{"formula": "SbScO3", "sg": "R3m", "xc": "MACE-MPA-0 (machine-learned potential)", "mean atomic volume [Å³ per atom]": 15.4}
{"formula": "CuHf", "sg": "#221", "xc": "DFT (PBEsol)", "remark": "doubtful", "net spin moment [μB/atom]": 0.00}
{"formula": "Ru2TiNiAl4", "sg": "P4mm", "xc": "r2SCAN meta-GGA", "volumetric mass density [g/cm^3]": 6.331, "mean NN distance [Å]": 2.552, "unit-cell parameter a [Å]": 2.976, "unit-cell edge length c [Å]": 12.34, "average Ti-site bond length (14 nearest neighbors) [Å]": 2.923}
{"formula": "BiO₆SbSc₂", "sg": "#146", "xc": "LMBJ", "calculated VBM–CBM gap [eV]": 4.23}
{"formula": "ScInGaAlSe6", "sg": "R3", "xc": "DFT (PBEsol)", "Debye temperature from elastic constants [K]": 196.1}
{"formula": "GaIn₆P₂Sb₅", "sg": "#160", "case": "at 3 GPa", "xc": "r2SCAN meta-GGA", "unit-cell parameter a [Å]": 4.384, "unit-cell edge length c [Å]": 75.60, "volumetric mass density [g/cm^3]": 5.658, "mean NN distance [Å]": 2.643, "d_min(Sb–first shell) [Å]": 2.736, "longest Sb–neighbour distance in the first coordination sphere [Å]": 2.791}
{"formula": "CsLaO₆Ta₂", "sg": "#225", "xc": "MACE-MPA-0 (machine-learned potential)", "polycrystalline longitudinal elastic wave velocity vl [km/s]": 5.484, "vt (polycrystal) [km/s]": 2.695, "Debye temperature from elastic constants [K]": 375.7}
{"formula": "Cu₂HfSe₄Tl₂", "sg": "#12", "xc": "DFT (PBEsol)", "remark": "doubtful: the gap is so narrow that the bands may be crossed or inverted", "calculated minimum direct energy gap [eV]": 0.099}
{"formula": "RhC₆N₆H₃", "sg": "#162", "case": "+2.4% biaxial strain in the (0001) plane", "xc": "DFT (PBEsol)", "harmonic average of the effective mass of holes over crystal directions [m₀]": 3.261, "E(ε) − E(0) [meV atom⁻¹]": 0.491, "average in-plane stress (tensile positive) [GPa]": 0.342}
{"formula": "CrMo₂N₄Ti", "sg": "#164", "xc": "r2SCAN meta-GGA", "compression modulus [GPa]": 344}
{"formula": "AgCu₂Ni", "sg": "#10", "case": "+2% biaxial strain in the (100) plane, other dimensions held", "xc": "DFT-LDA", "calculated VBM–CBM gap [eV]": 0.00}
{"formula": "C14H24Si2", "sg": "C2/m", "xc": "PET-MAD-S 1.6+D3(BJ) (machine-learned potential)", "mean atomic volume [Å³ per atom]": 9.6, "measured": "volume 10.27 Å³/atom (173 K, diffraction)"}
{"formula": "Co₂HgRhSc₄", "sg": "#166", "case": "+1.2% biaxial strain in the (0001) plane", "xc": "r2SCAN meta-GGA", "net spin moment [μB/atom]": 0.27}
{"formula": "zinc-blende cadmium(II) sulfide", "xc": "Stillinger-Weber (force field)", "polycrystalline longitudinal elastic wave velocity vl [km/s]": 4.913, "vt (polycrystal) [km/s]": 2.937, "Debye temperature from elastic constants [K]": 331.6, "measured": "CdS (P63mc): longitudinal speed of sound 4.5 km/s (300 K); CdS (wurtzite, P63mc): transverse speed of sound 1.84 km/s, Debye temperature 215 K (calorimetric, low-temperature limit)"}
{"formula": "K₄NiO₄", "sg": "#12", "xc": "PET-OMat-S (machine-learned potential)", "GH [GPa]": 15.25, "polycrystalline Young's modulus (Hill) [GPa]": 38.64, "Poisson's ratio νH in the Hill approximation": 0.267, "polycrystalline longitudinal elastic wave velocity vl [km/s]": 4.194, "vt (polycrystal) [km/s]": 2.364, "Debye temperature from elastic constants [K]": 294.1}
{"formula": "Au₂GaNi₃", "sg": "#65", "xc": "PET-OMat-S (machine-learned potential)", "lowest ω_opt(Γ) (< 0 if imaginary) [cm⁻¹]": 81.87}